When neutral Hᵢ in LaYGeO₅ (#7) (32-atom host supercell, chemical potentials taken from the elemental phases) is calculated with DFT (PBEsol) (remark: doubtful: it includes the strain energy of another functional's geometry), the defect formation enthalpy ΔH_f is 1.6 eV.

When Co_Fe in Li₂Fe₂PAs (#99) (1/8 substitution) is calculated with DFT (PBEsol), the density of electronic states g(E) within roughly 0.4 eV on either side of the Fermi level is 0.459 states/eV per atom, the spin polarization near the Fermi level is -8.52 %, the net spin magnetic moment per cell is 0.719 μB and the highest spin magnetic moment among all atomic sites is 0.307 μB.

We ran HSE06@PBE on the (11-20) surface of MgZnSe2 (R3m) (12.4 Å film) and found that its electron affinity (EA) is 3.6 eV.

When TaNb₃N₄(100) surface (#44) (t_film = 4.4 Å) is calculated with DFT (PBE), the density of electronic states g(E) within roughly 0.2 eV on either side of the Fermi level is 0.729 states/eV per atom.

We ran PET-MAD-S 1.6 (machine-learned potential) on Mg2PBr (R3m) and found that its mean atomic volume is 27 Å³ per atom.

When the (001) surface of W2Mo (I4/mmm) (14.2 Å film) is calculated with WC, the density of electronic states g(E) within roughly 0.2 eV on either side of the Fermi level is 0.824 states/eV per atom.

When the (100) surface of TiSi (Cmmm) (9.0 Å film) is calculated with DFT (PBE), the surface energy σ is 1.6 J/m².

We ran r2SCAN+D3(BJ) on a sheet of WSSe (Cm) (1 layer) and found that its E_form is -0.7 eV per atom.

We ran SevenNet-0 (machine-learned potential) on B2 CoFe (#221) and found that its mean atomic volume is 12 Å³ per atom. In experiments on it, the volume is 11.66 Å³/atom (diffraction).

We ran DFT (PBEsol) on Ni₆AuCu₂Sn₃ (#164) and found that its E_form is -0.2 eV per atom.

When a neutral S interstitial in 1T-HfS2 (P-3m1) (under -1% of biaxial strain in the (0001) plane, 27-atom cell, Hf-rich) is calculated with DFT (LDA), the defect formation enthalpy ΔH_f is 4.2 eV.

We ran DFT (r2SCAN) on Ta₂NbAsO₁₀ (#38) (remark: doubtful: it includes the strain energy of another functional's geometry) and found that its E_form is -2.5 eV per atom.

When a 2D sheet of AgP₂BiSe₆ (#148) (1-layer-thick film) is calculated with r2SCAN+D3(BJ) (remark: doubtful), the electron affinity (EA) is 4.0 eV.

We ran WC on CoRu (#123) (remark: doubtful: it includes the strain energy of another functional's geometry) and found that its ΔE_mix vs. Fm3̄m Co and Fm3̄m Ru is 92.13 meV atom⁻¹.

When a 2D sheet of rhombohedral BN (2 layers thick) is calculated with r2SCAN+rVV10, the computed minimum vertical band gap is 5.241 eV. Experimentally, BN (hexagonal (layered), P63/mmc) has a smallest direct gap of 6.42 eV (film, 300 K, photocurrent excitation spectroscopy).

We ran PET-OMat-S (machine-learned potential) on FeCoB₂ (#26) and found that its mean atomic volume is 8 Å³ per atom.